Computed values

GGA-PBEsol run on Zn3Li2Te4 (P-43m, No. 215), -1.6% equibiaxial strain in (111) finished: a = 6.120 Å, density = 5.222 g cm⁻³, average nearest-neighbor distance = 2.639 Å, min. Te–1NN distance = 2.626 Å, d_max from Te to its first coordination shell = 2.679 Å, ε⊥ (normal to the (111) plane) = 1.148 %
DFT-LDA run on Al2NiCo (P4/mmm, No. 123), at a pressure of 8 GPa finished: a = 2.764 Å, c = 5.623 Å, density = 6.635 g cm⁻³, average nearest-neighbor distance = 2.402 Å, min. Ni–1NN distance = 2.418 Å, d_max from Ni to its first coordination shell = 2.418 Å
HSE06@PBE run on Zr3HfO8 (P-4m2) finished: calculated band gap = 6.18 eV
HSE06@PBE run on Ge2PBr, sheet, +2.4% uniaxial strain along a shortest lattice vector, other dimensions held finished: calculated smallest valence-to-conduction band gap at the same k-point = 1.660 eV
r²SCAN run on Ga2Ni2HfSr (Imm2, No. 44), at a pressure of 0.5 GPa finished: cell volume per atom = 18.5 Å^3/atom
GGA-PBE run on Co8NbW2Ti (P3m1, No. 156) (remark: doubtful) finished: magnetization M = 0.06 μ_B/atom
DFT-LDA run on δ-MoN (P63mc), -2% biaxial strain in the (0001) plane finished: DOS within ~0.4 eV of EF = 0.416 states/eV per atom, average of the two in-plane principal stresses (tension taken as positive) = -14.55 GPa
GGA-PBE run on TaNbN2 (P-6m2), +2% biaxial strain in the (0001) plane, other dimensions held finished: average nearest-neighbor distance = 2.239 Å, min. Ta–1NN distance = 2.237 Å, d_max from Ta to its first coordination shell = 2.237 Å
SevenNet-0 (machine-learned potential) run on Nb5TaN6 (P-6m2, No. 187) (remark: without LO-TO splitting) finished: highest-frequency Γ mode without LO–TO splitting = 557 cm-1
PBE+D3(BJ) run on GaS (R3m) finished: calculated band gap = 1.50 eV; vs experimental value: GaS (3-layer polytype, R3m): band gap = 2.53 eV (nanostructure, optical)
r²SCAN run on Nb2TaTiN4 (P4/mmm, No. 123), at a pressure of 1.5 GPa finished: DOS within ~0.2 eV of EF = 0.430 states/eV per atom
DFT-LDA run on GaIn4BP6 (Cm, No. 8), same cell size and shape as In4GaBAs6 (remark: doubtful: the gap is so narrow that the bands may be crossed or inverted) finished: calculated band gap = 0.07 eV
GGA-PBEsol run on GeSe, 2D sheet, isotropic in-plane strain of +1.5% finished: energy difference ΔE with respect to the unstrained lattice = 3.173 meV/atom, average in-plane stress σ2D (+ tensile, − compressive) = 0.953 N/m
HSE06@PBE run on ordered GeS0.5Se0.5 (P2_1/m, No. 11) finished: calculated band gap = 1.42 eV; vs experimental value: GeS0.5Se0.5 (alloy, Pnma): band gap = 1.38 eV (polarised absorption and photoreflectance)
GGA-PBE run on ordered Si0.5Ge0.5 (P2_1, No. 4) finished: cell volume per atom = 22.0 Å^3/atom
GGA-PBE run on CaCdSSe (Pmm2) finished: speed of sound (shear waves, polycrystal) = 1.541 km/s, Debye temperature from elastic wave velocities = 166.1 K
GGA-PBE run on ordered Cd0.2Zn0.8Te (I-4m2, No. 119), +1% equibiaxial strain in (001) finished: energy difference ΔE with respect to the unstrained lattice = 0.912 meV/atom, average of the two in-plane principal stresses (tension taken as positive) = 0.537 GPa
PET-OMat-S+D3(BJ) (machine-learned potential) run on ordered ZnTe0.75S0.25 (Cm, No. 8) finished: G_Hill = 23.07 GPa, VRH Young's modulus = 60.41 GPa, VRH Poisson's ratio = 0.309, longitudinal sound velocity vl (polycrystalline) = 3.928 km/s, speed of sound (shear waves, polycrystal) = 2.063 km/s, Debye temperature from elastic wave velocities = 232.2 K
r²SCAN run on Pt2IrPd3Ge3 (Pm, No. 6) finished: calculated band gap = 0.00 eV
PET-MAD-S 1.6 (machine-learned potential) run on CdBaF2Cl2 (R-3m, No. 166) (remark: without LO-TO splitting) finished: highest-frequency Γ mode without LO–TO splitting = 255 cm-1
DFT-LDA run on MoTa5C3N3 (P3m1, No. 156), +2% uniaxial deformation along [11-20] finished: DOS within ~0.4 eV of EF = 0.360 states/eV per atom, energy difference ΔE with respect to the unstrained lattice = 7.255 meV/atom, σ (uniaxial, tension positive) = 10.62 GPa
HSE06@PBE run on PbSnZr2O6 (P4/mmm) finished: calculated smallest valence-to-conduction band gap at the same k-point = 3.052 eV
rev-vdW-DF2 run on ReMo2TaS8 (Pmm2, No. 25), -1% equibiaxial strain in (010) finished: cell volume per atom = 17.8 Å^3/atom
PET-OMAD-S (machine-learned potential) run on HfSi2Ge3 (Cm, No. 8) finished: cell volume per atom = 19.9 Å^3/atom